DFT results

Compound; Symmetry; System; Functional; Result; experiment
hexagonal Y8Ge; P-62m; -; r2SCAN; E_form -0.22 eV/atom; -
tetragonal SrW2O7; P4/mmm; -; r2SCAN; average volume per atom 14.4 Å³ per atom; -
SrNb; Cmcm; -; r2SCAN; net magnetic moment μ 0.00 μ_B/atom; -
triclinic YScO2(O2); P-1; -; r2SCAN; calculated direct band gap 3.95 eV; -
orthorhombic V2NiCu; Ama2; -; r2SCAN; average volume per atom 12.2 Å³ per atom; -
tetragonal BaCo4N2; I-4m2; -; r2SCAN; E_form 0.01 eV/atom; -
Fe3O2F5; P21/c; transition: Néel; HSE06 fit to orders, Monte Carlo; Néel temperature from HSE06 energy mapping 302 K; -
orthorhombic Sr2Mo2O5; Pbam; -; r2SCAN; average volume per atom 15.2 Å³ per atom; -
SrGa2BiAs; P21/m; -; r2SCAN+rVV10; "crystal density 6.19 g/cm^3; energy above the lowest-energy combination of other phases 50 meV atom⁻¹; E_coh 3.30 eV/atom; electronic density of states at the Fermi level N(EF) 0.01 per eV per atom"; -
(211) cubic Cr3Ni2C surface; P4132; -; r2SCAN; surface energy γ 2.35 J/m^2; -
monoclinic ZrSiO4; P2/c; -; r2SCAN; average volume per atom 9.6 Å³ per atom; ZrSiO4 (I41/amd): volume 10.94 Å³/atom (diffraction)
CdZr2O2; I4/mmm; (101) surface; r2SCAN; surface energy γ 1.36 J/m^2; -